DFT results

Formula & Symmetry & System & Functional & Remark & Magnetic moment per atom [μB per atom] & measured \\
\hline
PtNi & - & thin (110)-oriented layer, t_film ≈ 8 Å, surface ∥ parent {100}_cubic, outermost Pt → Au & GGA-PBE & - & 0.42 & - \\
Fe5ZnO8 & F-43m & - & GGA-PBEsol & not the ground state & 0.57 & Zn0.5Fe2.5O4 (alloy, spinel, Fd-3m): saturation moment per atom 0.829 μB \\
NiPdCoFe₃ & Amm2 & (010) slab, 7.4 Å thick & r2SCAN+rVV10 & - & 2.01 & - \\
Y2Fe3CoB4 & C222 & - & GGA-PBEsol & - & 0.07 & - \\
Ru₂Mn₄SiGe & P4̄m2 & - & vdW-DF & doubtful & 0.50 & - \\
Cu₃Mn₉C₂N & P3̄m1 & - & GGA-PBE & - & 1.27 & - \\
TaRuBa₂O₆ & P4/mmm & - & GGA-PBEsol & - & 0.10 & - \\
NiMoSi & - & thin (110)-oriented layer, ~10 Å thick, indexed on the ordered crystal's axes, outermost Mo replaced by Cr & GGA-PBE & - & 0.62 & - \\
B2 CoTi & Pm-3m & - & r²SCAN & - & 0.45 & - \\
Ni₄CoFe₅ & P2/m & (110) slab, 6.4 Å thick & GGA-PBEsol & - & 1.81 & - \\
TaCrTe₄ & Pmn2₁ & 2D form, 1L & r2SCAN+rVV10 & - & 0.49 & - \\
CuCo & C2/m & (100) slab, 16.4 Å thick & GGA-PBE & - & 0.81 & - \\
AlCuCo & I4mm & (110) slab, 6.0 Å thick & r²SCAN & - & 0.43 & - \\
GdNiSi & P4/nmm & (100) surface, 8.0 Å film & GGA-PBEsol & - & 2.43 & - \\
MnCoB2 & Pmn21 & (100) surface, 7.6 Å film & GGA-PBE & - & 0.52 & - \\
PdCo & R3̄m & - & GGA-PBEsol & - & 1.09 & PdCo (phase not stated): saturation moment per atom 1.16 μB \\
CrVP₂Se₈ & C2 & 2D form, 1L & r2SCAN+rVV10 & - & 0.42 & - \\
VBiSe₄ & P2/m & 2D form, 1L & DFT-LDA & doubtful: the cell's symmetry or starting geometry may have kept it from a lower structure & 0.02 & - \\
cobalt (Co) & - & thin (001)-oriented layer, ~14 Å thick, outermost Co replaced by Rh & GGA-PBE & - & 1.32 & - \\
PdCoFe₂ & P4/mmm & - & GGA-PBE & - & 1.93 & - \\
B2 iron rhodium & - & - & MS2 & - & 2.15 & saturation moment per atom 1.85 μB (CsCl-type, polycrystal, 52.0 at.% Rh; high-temperature ferromagnetic phase, extrapolated to 0 K, magnetization) \\
β-H₂CoO₂ & - & - & r²SCAN & - & 0.60 & - \\
Sn₄Mn₆YGe₂ & P6/mmm & - & GGA-PBE & - & 0.95 & saturation moment per atom 0.9846 μB (hexagonal, Ge on 2c, single crystal, 1.8 K, DC magnetization) \\
Cs2MnF6 & Fm-3m & - & GGA-PBEsol & - & 0.33 & - \\
Heusler Co₂VSi & - & (110) slab, 8.0 Å thick & GGA-PBE & - & 0.27 & - \\
YMnSi & P4/nmm & (100) surface, 3.9 Å film & GGA-PBEsol & - & 0.59 & - \\
iron(III) tantalate (FeTaO₄) & Cmcm & - & PBE+U & - & 0.83 & - \\
TiAu2 & I4/mmm & (001) surface, 4.2 Å film & AM05 & - & 0.34 & - \\
V₃MoO₈ & Cm & - & r²SCAN & - & 0.42 & - \\
awaruite (Ni₃Fe) & - & - & GGA-PBE & - & 1.20 & saturation moment per atom 1.2 μB (Cu3Au type, ordered, approximate) \\
GdCl3 & P63/m & (0001) surface, 8.1 Å film & revPBE & - & 1.75 & - \\
CoRu & R-3m & (11-20) surface, 6.4 Å film & GGA-PBEsol & doubtful & 0.72 & - \\